| formula | symmetry | case | experimental value | method | remark | result |
|---|---|---|---|---|---|---|
| LuYO3 | #12 | - | - | AM05 | - | me* 0.47 m_e |
| Al5As3Sb2 | #8 | - | - | LAK | - | calculated band gap Eg 1.65 eV |
| LaRhGe3 | I4mm | - | - | PET-OMAD-S (machine-learned potential) | - | cell volume per atom 19.3 Å3/atom |
| Sc8AlInN10 | P4/m | - | - | GGA-PBE | - | harmonic average of the effective mass of holes over crystal directions 0.407 m_e |
| rock-salt zinc oxide | - | - | ZnO (P63mc): volume 11.80 Å³/atom (diffraction) | rigid-ion Morse (force field) | - | cell volume per atom 9.1 Å3/atom |
| Hf2ZrS6 | C2/m | sheet, 1 layer | - | PET-OMat-S+D3(BJ) (machine-learned potential) | - | cleaving energy 0.41 J/m^2 |
| ScInGe2O7 | C2 | - | - | WC | - | formation energy -2.17 eV atom⁻¹ |
| CdP2SnS6 | #148 | free-standing 2D crystal, number of layers: 1 | - | PBE+D2 | doubtful: it includes the strain energy of another functional's geometry | formation energy -0.37 eV atom⁻¹ |
| Ti4CN3 | R-3m | Cl substituting for C, 1 in 4 | - | GGA-PBEsol | - | density of states within about 0.4 eV of the Fermi energy 0.366 states/eV per atom |
| TiVO4 | Cmmm | (100) surface, 9.7 Å film | - | r²SCAN | doubtful: it includes the strain energy of another functional's geometry | surface formation energy 0.77 J/m^2 |
| CoNi3B2 | Fmm2 | - | - | PET-OMat-S (machine-learned potential) | - | cell volume per atom 8.7 Å3/atom |
| NiPtSi2 | #31 | - | - | GGA-PBEsol | - | cell volume per atom 13.4 Å3/atom |
| Ga3In2Sb5(100) surface | #44 | 6.7 Å thick layer | - | GGA-PBEsol | - | E_vac − E_CBM 4.56 eV |
| SrAl2S4 | Cccm | - | - | GGA-PBE | - | crystal density 2.658 g/cm^3; mean nearest-neighbour distance 2.391 Å; unit cell dimension a 5.962 Å; cell length b 10.62 Å; c lattice constant 10.65 Å; avg. distance from Al to its 4 NNs 2.277 Å |
| Al2Ga(001) surface | #139 | 17.6 Å thick layer | - | revPBE | doubtful: it includes the strain energy of another functional's geometry | surface formation energy 0.86 J/m^2 |
| WMoSe2STe | - | sheet | - | Stillinger-Weber (force field) | - | E_mix (reference: WMoS3Te and WMoSe3Te sheets of the same type) 6.295 meV atom⁻¹ |